Calculated properties

Calculations on the (010) surface of GeC5Si2 (space group Cm) (4.5 Å film) with r2SCAN yield an average nearest-neighbor distance of 1.644 Å, a geometric slab thickness excluding atomic radii of 3.145 Å and a shortest interatomic distance of 1.419 Å. With r2SCAN, we obtain for Si3C (110) (space group Imm2) (thickness t = 6.5 Å) an average nearest-neighbor distance of 1.858 Å, a geometric slab thickness excluding atomic radii of 5.832 Å and a shortest interatomic distance of 1.775 Å. Calculations on Ti7C2N5 (space group C2/m) with PET-OMat-S (machine-learned potential) yield a V/N of 9.8 Å^3/atom. With PBEsol, we obtain for SnPb2Se3 (100) (space group Immm) (thickness t = 6.4 Å) an E_surf of 0.55 J m-2. Calculations on Mn substituting for Bi (site 1 of 3) in a sheet of Bi3SbTe6 (1 in 6) with PBE yield a unit cell dimension a of 4.348 Å, a unit-cell edge length b of 7.527 Å, a thickness between the outermost atoms of 7.578 Å, an average nearest-neighbor distance at the 6-coordinate dopant site of 2.855 Å and a per-atom area change ΔA/A0 of -2.351 %. With r2SCAN, we obtain for Fe2Se3O9 (space group P63/m) (remark: not the ground state) a largest atomic spin magnetic moment of 4.116 Bohr magnetons. With PBEsol, we obtain for Tl2Ba (10-10) (space group P63/mmc) (thickness t = 18.2 Å) a N(E) within ~0.2 eV of EF of 0.685 states/eV per atom. Calculations on a 2D sheet of α-stannous oxide (space group P4/nmm) (4-layer) with LDA yield an ionisation energy of 4.53 eV. When SnO (P4/nmm) is measured, the ionisation energy is 4.65 eV (film, p-type, measured in air, photoelectron spectroscopy in air). With PBE, we obtain for a Br_P (q = 0) center in TiRbPBr2 (space group P-6m2) (supercell of 35 atoms) a N(E) within ~0.4 eV of EF of 0.288 states/eV per atom. Calculations on a 2D sheet of orthorhombic lead monoxide (1 ML) with HSE06+D3(BJ) yield a computed smallest valence-to-conduction band gap at the same k-point of 3.786 eV. Experimentally, bulk PbO (P4/nmm) has a smallest direct gap of 2.84 eV (300 K, optical absorption). Calculations on a C_N center (next to 1 Ge) in MgGeN2 (magnesium germanium nitride) (space group R3m) (substituted fraction x = 1/32) with HSE06 yield a largest atomic spin magnetic moment of 0.702 Bohr magnetons. With r2SCAN, we obtain for ordered Sn0.5Ge0.25Si0.25 (space group R3m) (remark: doubtful: it includes the strain energy of another functional's geometry) a ΔHf of 0.07 eV per atom. Calculations on AlGaIn4As6 (space group Cm) with PET-OMAD-S (machine-learned potential) yield a V/N of 26.3 Å^3/atom. With PBEsol, we obtain for a neutral Ir vacancy in WIrO6 (space group P4/mmm) (32-atom cell) a N(E) within ~0.4 eV of EF of 0.605 states/eV per atom. With r2SCAN, we obtain for a neutral P vacancy (5-fold site) in CuP2 (space group P21/c) (24-atom cell) an average outward relaxation of the first-neighbor shell around the defect of 0.194 Å and a max. displacement of host atoms of 0.570 Å. Calculations on a 2D sheet of 1T-PtSSe (1 ML) with PBE (remark: doubtful: it includes the strain energy of another functional's geometry) yield a ΔHf of -0.36 eV per atom. Calculations on NbIr3 (space group Pm-3m) with PET-OMAD-S (machine-learned potential) yield a V/N of 14.6 Å^3/atom. Experimentally, it has a volume of 14.75 Å³/atom (diffraction). Calculations on the (001) surface of Cu2Ni3Sn2 (space group C2/m) (4.8 Å film) with PBE yield a computed energy band gap of 0.00 eV. Calculations on a Va_Sn (q = 0) center in GeSiCSn (space group P3m1) (36-site supercell, all Δμ = 0 relative to the elemental phases) with LAK (remark: doubtful: it includes the strain energy of another functional's geometry) yield an E_form of 3.61 eV. With r²SCAN+rVV10, we obtain for a Va_Al (q = 0) center (site 2 of 3) in Al3Ga2InN6 (space group P3m1) (supercell of 36 atoms) (remark: doubtful: the moment doesn't fit the electron count, so bands are partly filled on this k-mesh) a total magnetization of the cell of 2.75 Bohr magnetons and a largest atomic spin magnetic moment of 0.494 Bohr magnetons. With MACE-MPA-0 (machine-learned potential), we obtain for Cr2WTiC2 (space group P4mm) a ΔHf of -0.35 eV per atom. Calculations on ordered InP0.75As0.25 (010) (space group Cm) (thickness t = 6.3 Å) with r2SCAN yield an electron affinity (EA) of 4.13 eV. With rev-vdW-DF2, we obtain for ordered Sn0.25Ge0.75Se0.875S0.125 (space group Cm) a ΔHf of -0.32 eV per atom. With PBE0@PBE, we obtain for ordered Mg0.2Zn0.8O (space group Cm) a computed largest Eg near the Fermi energy of 3.646 eV and a computed occupied-unoccupied gap of 3.646 eV. In the lab, Mg0.2Zn0.8O (wurtzite, P63mc) shows a band gap of 3.58 eV (film, 300 K, UV-Vis transmittance and reflectance).